cubic BaHF (space group F$\bar{4}$3m)
functional: PET-OMat-S (machine-learned potential)
volume per atom: 20.9 Å³/atom

monoclinic RbMnV$_{2}$O$_{7}$ (space group P2/c)
functional: PBE+U
volume per atom: 13.5 Å³/atom

KO4I (space group F-43m)
functional: MACE-MPA-0 (machine-learned potential)
volume per atom: 24.0 Å³/atom
expt.: KO4I (I41/a): volume = 17.49 Å³/atom (diffraction)

monoclinic LaYTa$_{2}$O$_{8}$ (space group P2), (010) plane strained biaxially by +1%
functional: PBEsol
volume per atom: 13.0 Å³/atom

hexagonal LiBaBi (space group P$\bar{6}$m2)
functional: LDA
volume per atom: 31.4 Å³/atom

CePb₂TaO₆ (space group R3, rhombohedral)
functional: PBE
remark: doubtful
volume per atom: 16.4 Å³/atom

tetragonal GaAlP$_{2}$ (space group P$\bar{4}$m2)
functional: PBE
volume per atom: 20.9 Å³/atom

orthorhombic YCuOTe (space group Pmm2)
functional: PBEsol
volume per atom: 20.3 Å³/atom

trigonal SnC$_{4}$Si (space group P3m1)
functional: MACE-MPA-0 (machine-learned potential)
volume per atom: 10.3 Å³/atom

tetragonal HfVS$_{4}$ (space group P$\bar{4}$m2)
functional: PET-OMat-S (machine-learned potential)
volume per atom: 18.9 Å³/atom

skutterudite IrSb$_{3}$
functional: r2SCAN
volume per atom: 25.4 Å³/atom
expt.: volume = 24.73 Å³/atom (diffraction)

tetragonal ScPS$_{4}$ (space group I$\bar{4}$)
functional: PET-OMAD-S (machine-learned potential)
remark: doubtful: it relaxed to a cell whose proportions differ from the given one's by over 8%
volume per atom: 22.1 Å³/atom

rock-salt AgBr (space group Fm-3m)
functional: GFN1-xTB (tight binding)
volume per atom: 25.1 Å³/atom
expt.: volume = 24.07 Å³/atom (diffraction)

cubic YAl$_{2}$ (space group Fd$\bar{3}$m)
functional: WC
volume per atom: 19.8 Å³/atom

Ti$_{2}$CS MAX phase
functional: revTPSS
volume per atom: 12.4 Å³/atom
expt.: volume = 12.49 Å³/atom (diffraction)

orthorhombic NbWO$_{4}$ (space group Cmmm), (001) plane strained biaxially by +1.2%
functional: PBE
volume per atom: 11.8 Å³/atom

trigonal TaVN$_{2}$ (space group P3m1), under 3 GPa
functional: CHGNet 0.3.0 (machine-learned potential)
volume per atom: 11.8 Å³/atom

orthorhombic GaY$_{5}$N$_{6}$ (space group Amm2)
functional: PET-MAD-S 1.6 (machine-learned potential)
volume per atom: 16.2 Å³/atom

cubic Ag (space group Im$\bar{3}$m)
functional: GFN1-xTB (tight binding)
volume per atom: 19.1 Å³/atom
expt.: Ag (Fm-3m): volume = 16.87 Å³/atom (diffraction)

tetragonal YNbSi$_{4}$ (space group I4/mmm)
functional: MACE-MPA-0 (machine-learned potential)
volume per atom: 18.8 Å³/atom

Hf3ZrS8 (space group Cmmm)
functional: SevenNet-l3i5 (machine-learned potential)
volume per atom: 20.1 Å³/atom

TiVMnRu (space group P4mm)
functional: RPBE
volume per atom: 13.5 Å³/atom

monoclinic SnMgO$_{2}$ (space group P2$_{1}$/m)
functional: PBE+D3(BJ)
volume per atom: 15.8 Å³/atom

cubic BaSrZr$_{2}$O$_{6}$ (space group Fm$\bar{3}$m)
functional: PBEsol
volume per atom: 14.4 Å³/atom

Ti2Ni2AlP (space group R3m)
functional: PET-OMat-S (machine-learned potential)
volume per atom: 14.7 Å³/atom

TiSi (space group Cmmm), +4.5% biaxial strain in the (010) plane
functional: PBEsol
volume per atom: 14.3 Å³/atom

AuMnF4 (space group I4/mcm)
functional: PBE+U
volume per atom: 13.4 Å³/atom

trigonal Ga$_{3}$P$_{2}$As (space group P3m1), (0001) plane strained biaxially by -0.8%
functional: CHGNet 0.3.0+D3(BJ) (machine-learned potential)
volume per atom: 20.7 Å³/atom

tetragonal K$_{2}$AgF$_{4}$ (space group I4/mmm)
functional: PET-MAD-S 1.6 (machine-learned potential)
volume per atom: 17.5 Å³/atom
expt.: K2AgF4 (Cmce): volume = 17.95 Å³/atom (200 K, diffraction)

tetragonal Cs$_{2}$LiInI$_{6}$ (space group P4/mmm)
functional: PBEsol
volume per atom: 41.0 Å³/atom

monoclinic Ni$_{4}$GeSi$_{3}$ (space group Pm)
functional: PW91
volume per atom: 12.7 Å³/atom

orthorhombic Au$_{2}$Ag$_{3}$In$_{3}$ (space group Pmm2), uniaxial strain ε = -4.5% along [100]
functional: MACE-MPA-0 (machine-learned potential)
volume per atom: 19.9 Å³/atom